{"compound": "bismuth sesquioxide", "space_group": "Fdd2, No. 43", "method": "r2SCAN", "bulk modulus B [GPa]": 27, "lab value": "Bi2O3 (alpha, monoclinic, P21/c): bulk modulus 85.4 GPa (powder, 300 K, high-pressure synchrotron XRD)"}
{"compound": "rhombohedral FeF3", "space_group": "R-3c", "method": "r2SCAN+U", "bulk modulus B [GPa]": 25, "lab value": "bulk modulus 12 GPa (powder, high-pressure energy-dispersive X-ray diffraction)"}